DFT results

At the LDA level, AlB2-type vanadium diboride (P6/mmm, No. 191) (P = 15 GPa) shows a density of states within about 0.2 eV of the Fermi level of 0.359 states/eV per atom and a mean Fermi velocity of 5.449 10⁵ m/s.
Experimentally, NaNbS2 (P63/mmc) has a volume of 17.81 Å³/atom (diffraction). At the GGA-PBEsol level, hexagonal NaNbS2 (P63/mmc, No. 194) shows a volume of 17.5 Å³ per atom.